Simulation summary

Experiment gives RuI3 (P63/mcm) a = 6.982, c = 6.231 Å (powder) and a density of 6 g/cm³ (hexagonal, 298 K). ruthenium(III) iodide (RuI3) in P6_3/mcm was studied in r2SCAN+D3(BJ), where its a-axis lattice constant equals 6.993 Å, its c lattice constant equals 6.156 Å, its density equals 6.137 g/cm^3, its average distance from each atom to its closest neighbor equals 2.686 Å, its smallest first-neighbour distance of ruthenium equals 2.686 Å and its longest Ru–neighbour distance in the first coordination sphere equals 2.686 Å.
Within r2SCAN, Sn6S2SeTe3 in C2/m is found to have an a-axis lattice constant of 7.510 Å, a lattice constant b of 13.02 Å, a c lattice constant of 7.459 Å, a density of 5.988 g/cm^3, an average distance from each atom to its closest neighbor of 2.995 Å and a β (conventional cell) of 109.6 degrees.